Computed values

We ran PET-OMAD-S (machine-learned potential) on monoclinic GaAl5Sb6 [Pm] and found that its mean atomic volume is 29.0 Å3/atom.
When BiNbO4 [Cmmm] is calculated with GGA-PBEsol, the mean atomic volume is 14.0 Å3/atom. As measured, BiNbO4 (P-1) has a volume of 13.55 Å³/atom (diffraction).
When hexagonal Ag4CuAl5 [P-6m2] (-2.25% uniaxial strain along [0001]) is calculated with EAM (force field) (remark: doubtful: it relaxed to a cell whose proportions differ from the given one's by over 8%), the mean atomic volume is 16.2 Å3/atom.
When CuPt-ordered In0.5Ga0.5Sb (-0.8% biaxial strain in the (0001) plane) is calculated with PBE+D3(BJ), the mean atomic volume is 32.0 Å3/atom.
When beta-ZrSi is calculated with r²SCAN, the mean atomic volume is 17.6 Å3/atom. Measurements on it find a volume of 17.49 Å³/atom (diffraction).
When rhombohedral InGaZnO4 [R3m] (-1.5% biaxial strain in the (0001) plane) is calculated with GGA-PBE, the mean atomic volume is 11.9 Å3/atom.
When cubic V2HfSi [Fm-3m] (+2% uniaxial strain along [001]) is calculated with GGA-PBEsol (remark: doubtful), the mean atomic volume is 14.4 Å3/atom.
When orthorhombic Mo2P3F3 [Cmmm] is calculated with GGA-PBE, the mean atomic volume is 20.7 Å3/atom.
When monoclinic InLiS [C2/m] (at 4 GPa) is calculated with r²SCAN, the mean atomic volume is 22.2 Å3/atom.
We ran r²SCAN on FeZn5O6 [Cm] and found that its mean atomic volume is 11.9 Å3/atom.
We ran GGA-PBEsol on trigonal ordered CdS0.5Se0.5 [P3m1] (+1.5% biaxial strain in the (11-20) plane) and found that its mean atomic volume is 26.8 Å3/atom.
When In6Sb5N [P31m] (-2.4% biaxial strain in the (0001) plane) is calculated with r²SCAN, the mean atomic volume is 29.8 Å3/atom.
We ran GGA-PBEsol on antifluorite Na2Se [Fm-3m] (-2% uniaxial strain along [001]) and found that its mean atomic volume is 25.6 Å3/atom. In experiments on unstrained Na2Se (Fm-3m), the volume is 26.31 Å³/atom (diffraction).
When gamma-Nb5Si3 is calculated with GGA-PBE, the mean atomic volume is 16.4 Å3/atom. In experiments on Nb5Si3 (I4/mcm), the volume is 15.91 Å³/atom (diffraction).
When HfPN3 [Amm2] is calculated with PET-MAD-S 1.6 (machine-learned potential), the mean atomic volume is 14.2 Å3/atom.
We ran GGA-PBE on orthorhombic BaMgTe2O7 [Ama2] and found that its mean atomic volume is 14.7 Å3/atom. In experiments on it, the volume is 14.04 Å³/atom (296 K, diffraction).
When orthorhombic ordered Hf0.75Ti0.25Si [Cmmm] is calculated with GGA-PBEsol, the mean atomic volume is 18.0 Å3/atom.
When orthorhombic TaW2 [Fmmm] (+2.4% uniaxial strain along [001]) is calculated with GGA-PBEsol, the mean atomic volume is 16.4 Å3/atom.
We ran GGA-PBEsol on tetragonal Cu2TlSe2 [I4/mmm] and found that its mean atomic volume is 20.2 Å3/atom.
When orthorhombic Ta2ZnSn [Pmmm] (+0.8% biaxial strain in the (001) plane) is calculated with GGA-PBE, the mean atomic volume is 18.4 Å3/atom.
We ran GGA-PBEsol on monoclinic YGaAl4N6 [Cm] and found that its mean atomic volume is 11.7 Å3/atom.
We ran GGA-PBE on monoclinic InGa2AlP4 [Pm] (+2% uniaxial strain along [001]) and found that its mean atomic volume is 22.4 Å3/atom.
We ran SevenNet-0 (machine-learned potential) on monoclinic InLiO [C2/m] and found that its mean atomic volume is 16.8 Å3/atom.
When orthorhombic Li2TiMn3O8 [Cmc21] is calculated with PBE+U, the mean atomic volume is 10.3 Å3/atom.